First-principles data

When Ni$_{3}$TlSnSe$_{2}$ in R$\bar{3}$m, #166 is calculated with r2SCAN, the density is 8.76 g/cm^3, the energy relative to competing phases is 94 meV atom⁻¹, the cohesive energy is 3.73 eV per atom and the N(E$_{F}$) is 0.61 per eV per atom. When MgPd$_{2}$Tl in Fm$\bar{3}$m, #225 is calculated with r2SCAN, the calculated band-gap energy is 0.00 eV. We ran r²SCAN+rVV10, averaged at 300 K on SrBeI4 in I41/a and found that its average effective mass of holes is 1.86 mₑ. When Li$_{2}$CuAs in F$\bar{4}$3m, #216 is calculated with HSE06, the calculated band-gap energy is 1.44 eV. We ran r2SCAN on LaAgF$_{4}$ in P2$_{1}$/m, #11 and found that its density is 6.06 g/cm^3, its energy relative to competing phases is 36 meV atom⁻¹ and its cohesive energy is 5.07 eV per atom. We ran r2SCAN on Th2HfSi2 in P4/mbm and found that its volume is 23.4 A^3/atom. We ran r2SCAN on NaCdF3 in R3c and found that its volume is 14.2 A^3/atom. We ran r2SCAN on Ag$_{6}$CdSb in Pmm2, #25 and found that its formation enthalpy is 0.01 eV per atom. We ran r²SCAN+rVV10 on HCl in P6$_{3}$/mcm, #193 and found that its volume is 19.0 A^3/atom. Measurements on HCl (Cmc21) find a volume of 19.77 Å³/atom (diffraction). When TlCuTe$_{2}$ in P4/nmm, #129 is calculated with r²SCAN+rVV10, the formation enthalpy is -0.16 eV per atom. In the lab, TlCuTe2 (phase not stated) shows a formation enthalpy of -72.6 kJ/mol, or -0.188 eV/atom (298 K, EMF). When Ca2ScVO6 in R3 is calculated with GW (G0W0 from r²SCAN), the calculated band-gap energy is 3.58 eV. We ran HSE06 on Li2Th(CN2)3 in P63/mcm and found that its calculated band-gap energy is 4.41 eV. We ran DD-r²SCANH with spin-orbit coupling on scheelite LiLuF$_{4}$ and found that its E$_{g}$^dir − E$_{g}$ (DD-r2SCANH) is 0.00 eV. We ran PBEsol on SrCaPt in Pnma, #62 (wavelength: 633, thickness: 10) and found that its CIE b* is 28, its chroma C* is 28, its solar absorption efficiency of a flat surface is 44 %, its luminous transmittance in daylight (10 nm film) is 44 %, its width of the spectral range with hyperbolic behavior is 0.00 eV and its polarised reflectance contrast ΔR at 633 nm is 5 points. When KLi3Se2 in P-3m1 is calculated with r²SCAN+rVV10, the lowest optical phonon frequency is 92 1/cm, the maximum phonon frequency ω$_{max}$ at Γ (with NAC) is 428 1/cm and the total width of the hyperbolic bands is 200 1/cm. We ran r²SCAN+rVV10 on RbHSe in Pmc2$_{1}$, #26 and found that its density is 3.75 g/cm^3, its energy relative to competing phases is -94 meV atom⁻¹ and its cohesive energy is 2.80 eV per atom. When LiNb$_{2}$Se$_{4}$ in R$\bar{3}$m, #166 is calculated with r²SCAN+rVV10, the formation enthalpy is -1.15 eV per atom. When TlInSiF6 in P3m1 is calculated with r²SCAN+rVV10, the elastic shear modulus is 7 GPa and the elastic modulus (E) is 20 GPa. We ran r²SCAN, of the electrons alone, at long wavelengths on K$_{2}$ZrWO$_{6}$ in Fm$\bar{3}$m, #225 and found that its n is 2.225 and its optical birefringence is 0.000. When LuAlO$_{3}$ perovskite (temperature: 300) is calculated with Boltzmann equation in r²SCAN, the Tr(κ$_{L}$)/3 (r2SCAN, T = 300 K) is 11.2 W/(m K), the lattice thermal conductivity along the least conductive direction at 300 K (BTE, r2SCAN) is 10.52 W/(m K), the lattice thermal conductivity anisotropy ratio κ$_{max}$/κ$_{min}$ at 300 K (BTE, r2SCAN) is 1.12, the r2SCAN Boltzmann-equation mean phonon linewidth relative to frequency at 300 K is 1.4 % and the proportion of κ$_{L}$ due to wave-like phonon tunnelling at 300 K (Boltzmann equation, r2SCAN) is 5 %. In the lab, it shows a thermal conductivity of 11 W/(m K) (perovskite, single crystal, undoped, approximate literature average). We ran r²SCAN+rVV10 on Au$_{3}$Tl$_{3}$P$_{2}$ in R$\bar{3}$m, #166 and found that its formation enthalpy is -0.02 eV per atom. We ran r²SCAN+rVV10 on AgAuO$_{3}$ in Cc, #9 and found that its volume is 12.7 A^3/atom. We ran r²SCAN, of the electrons alone, at long wavelengths on MoTeSe in Pnma and found that its n is 3.619 and its optical birefringence is 1.621. We ran r²SCAN, at 0 K, by one route on BiZnO$_{3}$ in R3, #146 and found that its P$_{sp}$ is 63.6 μC/cm². When BaCoP$_{2}$ in Cmcm, #63 is calculated with r2SCAN, the maximum atomic magnetic moment μ$_{max}$ is 1.14 μB, the saturation magnetization is 0.00 T, the absolute DOS spin polarization at E$_{F}$ is 0.0 % and the energy advantage of parallel spin alignment over the best alternative arrangement is -19 meV per magnetic atom. We ran HSE06 on NaHf$_{2}$N$_{3}$ in Cmcm, #63 and found that its total magnetic moment per atom is 0.00 μ_B/atom. When Y$_{3}$H$_{2}$ in P6$_{3}$/mmc, #194 is calculated with r²SCAN+rVV10, the total magnetic moment per atom is 0.00 μ_B/atom. When ZrW$_{2}$ in Fd$\bar{3}$m, #227 is calculated with r2SCAN, the volume is 18.5 A^3/atom. As measured, it has a volume of 18.40 Å³/atom (diffraction). When Ca(SCN)2 in P21/c is calculated with r2SCAN, the ε(0) is 6.1. We ran r²SCAN+rVV10 on WOI4 in I4/m and found that its calculated band-gap energy is 0.00 eV. When Ti$_{3}$Mo$_{2}$Ga$_{3}$H in P6$_{3}$/mcm, #193 is calculated with r2SCAN, the volume is 14.2 A^3/atom. When Li$_{2}$BaGeS$_{4}$ in I$\bar{4}$2m, #121 is calculated with r2SCAN, the density is 3.23 g/cm^3, the energy relative to competing phases is -23 meV atom⁻¹ and the cohesive energy is 4.07 eV per atom. As measured, it has a density of 3.303 g/cm³ (tetragonal, X-ray density).